- Ba2O9SrTi3 in Pm, no. 6, +1.2% (001) biaxial strain: MACE-MPA-0+D3(BJ) (machine-learned potential) mean atomic volume 12.8 Å³/atom
- HfO2 in Pca21, no. 29, -1.5% (001) biaxial strain: PBE mean atomic volume 11.2 Å³/atom [measured: unstrained HfO2 (P21/c): volume 11.53 Å³/atom (diffraction)]
- ordered In0.5Ga0.5N in P3m1, no. 156: RPBE mean atomic volume 14.3 Å³/atom
- CuRu2 in Fm-3m, no. 225: r2SCAN mean atomic volume 14.8 Å³/atom
- Ag3Sn2Zn3 in Pmm2, no. 25: PET-OMat-S (machine-learned potential) mean atomic volume 19.6 Å³/atom
- Al6O in R-3m, no. 166: MACE-MPA-0 (machine-learned potential) mean atomic volume 21.7 Å³/atom
- ScBN2 in P-62m: LDA mean atomic volume 10.1 Å³/atom
- Mg3PdCo8 in P-4m2: EAM (force field) mean atomic volume 14.1 Å³/atom
- Si3CGe2 in P3m1, -4.5% biaxial strain in the (0001) plane: PBEsol mean atomic volume 16.4 Å³/atom
- In2Ga2AlN5 in C2221, -1% uniaxial strain along [010]: PBE mean atomic volume 13.1 Å³/atom
- Co2O4PdPt in P2/m, no. 10, +0.75% (010) biaxial strain: PET-MAD-S 1.6 (machine-learned potential) mean atomic volume 10.3 Å³/atom
- ordered Ta0.5Nb0.5Te2 in P-6m2, no. 187, +2% (0001) biaxial strain: rev-vdW-DF2 mean atomic volume 27.7 Å³/atom
- BCSi in P-6m2, no. 187: PBE mean atomic volume 9.8 Å³/atom
- Mo3Ti in Cmmm, no. 65: SevenNet-l3i5 (machine-learned potential) mean atomic volume 16.0 Å³/atom
- AsHo in Fm-3m, no. 225: r2SCAN (remark: not the ground state) mean atomic volume 24.3 Å³/atom [measured: volume 24.02 Å³/atom (diffraction)]
- STeW in Cm, no. 8, -2.4% [100] uniaxial strain: PBE+D3(BJ) mean atomic volume 21.0 Å³/atom
- HfTe2 in P-3m1, no. 164: PBE+D3(BJ) mean atomic volume 28.5 Å³/atom
- B2 YRh in Pm-3m: PBE mean atomic volume 20.3 Å³/atom [measured: volume 19.77 Å³/atom (diffraction)]
- Al2C3Zr5 in R-3m, no. 166: PET-OMat-S (machine-learned potential) mean atomic volume 16.6 Å³/atom
- Al3As2P in I-4m2, no. 119: PET-OMat-S (machine-learned potential) mean atomic volume 22.6 Å³/atom
- chalcopyrite CdGeP2 in I-42d, -1.5% uniaxial strain along [100]: PET-MAD-S 1.6+D3(BJ) (machine-learned potential) mean atomic volume 22.1 Å³/atom [measured: unstrained CdGeP2 (I-42d): volume 22.15 Å³/atom (diffraction)]
- Ga2NbTi in Pmmm, no. 47, -0.75% (001) biaxial strain: PBE mean atomic volume 16.1 Å³/atom
- β-quartz GeO2 in P6222, no. 180: PBE mean atomic volume 16.8 Å³/atom [measured: GeO2 (P42/mnm): volume 9.22 Å³/atom (diffraction)]
- Al3As2In3P4 in Cm, no. 8, -0.8% (010) biaxial strain: PET-OMat-S+D3(BJ) (machine-learned potential) mean atomic volume 23.4 Å³/atom